Calculated properties

| formula | space group | case | measured | functional | remark | result |
|---|---|---|---|---|---|---|
| Au2CdSn | Pm | - | - | r²SCAN | - | calculated bandgap 0.0 eV |
| Mg2TiRh3 | P-3m1 | - | - | r²SCAN | - | volume 15 Å^3/atom |
| RbBO2 (01-12) | R-3c | - | - | r²SCAN | - | VBM depth below vacuum 4.1 eV |
| LiMnO(PO4) | P-1 | - | - | r2SCAN+U | - | total magnetic moment per atom 0.0 μB/atom |
| Nb5Pd | Cmmm | - | - | r²SCAN | - | volume 17 Å^3/atom |
| C14 W2Ni3Si (11-20) | - | - | - | r²SCAN | on (11−20) | activation barrier E_a for dissociative adsorption of H2S(g) calculated with the r2SCAN functional 0.00 eV |
| Sr3Ni7N4 | Immm | - | - | r²SCAN | - | E_f -0.4 eV/atom |
| AgGa15Ge4Sb8Te4 | Cm | - | - | r2SCAN+rVV10 | - | total magnetic moment per atom 0.0 μB/atom |
| Zr5TiN6 | C2/m | - | - | r²SCAN | - | E_f -1.9 eV/atom |
| Tb2Ir2Cu (112) | Immm | - | - | the study of adsorption in the RPA (on RPBE's orbitals and structures) | - | RPA energy of atop CO relative to its most stable non-atop site 0.18 eV |
| ordered Mg0.8Hg0.2S (11-20) | R3m | - | - | r2SCAN+rVV10 | - | CBM depth below vacuum (semi-local functional) 4.08 eV; semi-local DFT ionization potential (IP) 5.79 eV |
| τ-V2Co21B6 | - | - | - | r²SCAN | - | total magnetic moment per atom 0.9 μB/atom |
| ZrSnO4 | P2/c | - | - | r²SCAN | - | E_f -2.8 eV/atom |
| Fe8Ga | R-3 | - | - | r²SCAN | - | shear modulus of elasticity 75 GPa; Young modulus 197 GPa |
| 2H-AgInO2 | P6_3/mmc | - | AgInO2 (3-layer polytype, R-3m): band gap = 2.1 eV (powder, diffuse reflectance) | evGW0 | - | calculated bandgap 2.0 eV |
| SrCa2F6 | I4/mmm | - | - | HSE | - | calculated bandgap 9.2 eV |
| antifluorite Na2O (111) | - | sites: 1 | - | RPA, on RPBE's structures | relaxed again to a volume 10% larger than its try's | E_ads(H) from the RPA -0.07 eV |
| Sr8Cu16O15S | Fmm2 | - | - | HSE | - | volume 15 Å^3/atom |
| Cu2GeO3 | Cc | - | - | r2SCAN, for its lowest face | - | surface energy 0.12 J/m^2; surface IP 5.03 eV |
| NaAlH4 | I4_1/a | - | density = 1.27 g/cm³ (powder, over 98% pure) | r2SCAN+rVV10 | - | theoretical density 1.35 g/cm^3; ΔE vs. competing phases -10 meV/atom; E_coh per atom 2.58 eV/atom |
| In6SnBr8 | R-3 | Cd incorporated on the In sublattice | - | the study of a defect (r2SCAN+rVV10, against HSE06's band edges) | - | defect formation energy at mid-gap under the most favorable growth conditions 0.77 eV |
| ordered In0.25Al0.75N | Cm | - | - | r²SCAN | - | E_f -1.2 eV/atom |
| orthorhombic CaVO3 | Pnma | (120) surface | - | r²SCAN | - | γ_surf 0.9 J/m^2 |
| Cs2In4O7 | P-31m | - | - | the study of doping limits (r2SCAN, against HSE06's band edges) | - | E_pin(p-type) − E_VBM 0.96 eV; n-type Fermi-level pinning position below the conduction band edge 0.61 eV |
| AgHg2InS4 | Cm | - | - | r2SCAN+rVV10 | - | E_f -0.4 eV/atom |
| Fe5Ni2 (105) | I4/mmm | - | - | r²SCAN | - | WF 4.5 eV |
| geikielite (MgTiO3) | R-3 | (0001) surface | - | r²SCAN | - | semi-local DFT ionization potential (IP) 6.04 eV; CBM depth below vacuum (semi-local functional) 1.99 eV |
| Ti5MnCo6 | Cmmm | - | - | r²SCAN | - | E_f -0.4 eV/atom |
| Sc4SbTe3 | P63/mmc | - | - | r²SCAN | - | theoretical density 5.53 g/cm^3; ΔE vs. competing phases -3 meV/atom; E_coh per atom 4.49 eV/atom; density of states at the Fermi energy 0.49 per eV per atom |
| SrSn2O3 | Pcca | - | - | DD-RSH-CAM with spin-orbit coupling | - | calculated bandgap 3.5 eV |
| W2CuAl5 (112) | P4/mmm | - | - | r²SCAN | - | γ_surf 2.0 J/m^2 |
| MgCd2Se3 | Imm2 | - | - | r²SCAN | - | theoretical density 4.81 g/cm^3; ΔE vs. competing phases 3 meV/atom; E_coh per atom 2.90 eV/atom |